DFT results

formula  symmetry  system  method  remark  result  experiment
cubic HfSrO3  -  -  DFT (PBE)  without LO-TO splitting  highest zone-center phonon 567 cm⁻¹  -
rhombohedral TaBiBa2O6  -  +3% biaxial strain in the (10-10) plane  DFT (PBEsol)  -  calculated smallest direct gap 2.310 eV  TaBiBa2O6 (R-3): band gap 3.2 eV (film, 40 nm, optical absorption)
MnMgF4  Cmmm, #65  +3% uniaxial strain along [010]  PET-OMat-S (machine-learned potential)  -  volume 12.9 Å³ per atom  -
antifluorite Rb2S  -  at 3 GPa  AM05  -  volume 34.3 Å³ per atom  Rb2S (Fm-3m) at ambient pressure: volume 37.31 Å³/atom (diffraction)
simple cubic Sn  -  -  DFT (PBE)  -  bulk modulus 44 GPa  Sn (I41/amd): bulk modulus 53 GPa
perovskite SnBaO3  -  -1.2% biaxial strain in the (110) plane  rigid-ion Morse (force field)  -  volume 13.8 Å³ per atom  unstrained SnBaO3 (Pm-3m): volume 13.87 Å³/atom (diffraction)
TiO2(B)  C2/m  -  DFT (PBEsol)  -  electron effective mass 2.00 electron masses  TiO2 (anatase, I41/amd): electron mass 1 m_e (single crystal)
HfTiO4  P4/nbm  started as Pban  r²SCAN0  -  calculated smallest direct gap 5.875 eV  -